Calculated properties

## BaSr2Mg3O6 (C2, No. 5), +1.5% shear strain between [100] and [010]
HSE12s results
calculated band gap E_g: 4.87 eV

## MoCo2Pt (I4/mmm)
DFT-PBEsol results
volume per atom: 12.5 A^3/atom

## Pd4CuIn5 (P3m1, No. 156), -2% biaxial strain in the (0001) plane
mBEEF results
mean density of states in a window of roughly ±0.2 eV centred on E_F: 0.407 states/eV per atom

## MgTiFe4 (F-43m), -0.5% uniaxial strain along [111]
DFT-PBEsol results
remark: doubtful
a-axis lattice constant: 6.667 Å
volumetric mass density: 6.625 g/cm³
average nearest-neighbor distance ⟨d_NN⟩: 2.483 Å
distance from magnesium to the closest atom in its first coordination shell: 2.756 Å
longest Mg–neighbour distance in the first coordination sphere: 2.890 Å
average transverse strain: 0.117 %

## Sr3CuTiO6 (C2/c)
DFT-HSE06 results
calculated band gap E_g: 3.27 eV

## C2H6Br5SeTa (Cmc2_1, No. 36), +1.6% biaxial strain in the (100) plane, other dimensions held
mBEEF results
remark: doubtful
average electron effective mass: 4.55 m₀

## NaAg2AlCl6 (Fm-3m, No. 225)
PET-MAD-S 1.6 (machine-learned potential) results
volume per atom: 23.1 A^3/atom

## Pd2CuSn (P4/mmm, No. 123)
HSEsol results
volume per atom: 14.9 A^3/atom

## MgNi2O3 (C2/m, No. 12)
DFT-PBEsol results
remark: doubtful: two programs disagree under PBEsol
formation energy: -1.39 eV per atom

## BaHfAs2O8 (C2/m, No. 12)
MACE-MPA-0 (machine-learned potential) results
lowest zone-centre optic mode frequency (negative when imaginary): 11.10 1/cm

## TiSn3S2Se4Te2 (P3m1, No. 156)
HSE06+D3(BJ) results
remark: doubtful: it includes the strain energy of another functional's geometry
formation energy: -0.31 eV per atom

## SnSi2 (P6/mmm, No. 191)
optB86b-vdW results
formation energy: 0.41 eV per atom

## NiRh7Pd2 (C2), -0.8% biaxial strain in the (001) plane
DFT-PBEsol results
longest Ni–neighbour distance in the first coordination sphere: 2.674 Å
(001) out-of-plane strain: 0.513 %

## Y2Cr2C3 (C2/m, No. 12), +1% biaxial strain in the (001) plane
DFT (LDA) results
mean density of states in a window of roughly ±0.2 eV centred on E_F: 0.679 states/eV per atom

## Cu2GaAlS4 (C2, No. 5)
DFT-HSE06 results
calculated band gap E_g: 2.66 eV

## Mg6SnO8 (Fm-3m)
DFT-r2SCAN results
formation energy: -2.75 eV per atom

## Y3TaS7 (Cmcm, No. 63)
DFT-HSE06 results
calculated E_g (direct): 1.607 eV

## HCl (Pnma, No. 62)
SCAN results
directionally averaged hole effective mass (harmonic mean): 1.994 m₀

## Hf2OBr5 (I4/mmm, No. 139)
SCAN+rVV10 results
calculated band gap E_g: 0.00 eV

## CdZn4S2Se3 (R3m), +2.4% biaxial strain in the (0001) plane, other dimensions held
optPBE-vdW results
average electron effective mass: 0.10 m₀

## C18H12CuS12 (P-1, No. 2), +1.5% biaxial strain in the (010) plane
r²SCAN+D3(BJ) results
volume per atom: 12.7 A^3/atom
experimental value: unstrained C18H12CuS12 (P-1): volume 12.90 Å³/atom (293 K, diffraction)

## baddeleyite-type TiO2 (P2_1/c, No. 14)
r²SCAN+D3(BJ) results
calculated band gap E_g: 2.67 eV
experimental value: TiO2 (phase not stated): band gap 3.05 eV (at T above 800 K)

## Ti5Ir6Al (Immm, No. 71)
MACE-MPA-0 (machine-learned potential) results
incompressibility: 240 GPa

## MgCd2Te3 (Cc, No. 9)
DFT-PBEsol results
directionally averaged hole effective mass (harmonic mean): 0.240 m₀

## Hg2Mg5S4Se3 (R3m, No. 160)
MS1 results
directionally averaged hole effective mass (harmonic mean): 0.312 m₀

## ZnTaNi2 (P4/mmm, No. 123)
PET-OMat-S (machine-learned potential) results
volume per atom: 13.2 A^3/atom

## C14H6Mn2O6 (P-1, No. 2)
r²SCAN+D3(BJ) results
volume per atom: 11.6 A^3/atom
experimental value: volume 12.14 Å³/atom (150 K, diffraction)

## AlBr2I (C2/m, No. 12)
r²SCAN+D3(BJ) results
volume per atom: 29.8 A^3/atom

## C2Cl4N3P (Cmcm, No. 63), at 0.5 GPa
HSE06+D3 results
a-axis lattice constant: 7.105 Å
unit-cell parameter b: 12.78 Å
unit-cell parameter c: 8.604 Å
volumetric mass density: 2.030 g/cm³
average nearest-neighbor distance ⟨d_NN⟩: 1.552 Å
distance from nitrogen to the closest atom in its first coordination shell: 1.304 Å

## Ba2LaSbO6 (R-3, No. 148), -1.5% biaxial strain in the (0001) plane
PET-OMat-S (machine-learned potential) results
strain energy: 4.307 meV atom⁻¹
average in-plane stress (tensile positive): -2.772 GPa

## TaMoC2 (P-6m2), +4.5% shear strain between [0001] and [11-20]
LAK results
mean density of states in a window of roughly ±0.2 eV centred on E_F: 0.493 states/eV per atom
⟨v_F⟩: 3.759 10⁵ m/s

## PbSn2ZnS4 (Pmm2, No. 25)
SevenNet-0 (machine-learned potential) results
remark: without LO-TO splitting
top zone-centre optical mode: 278 1/cm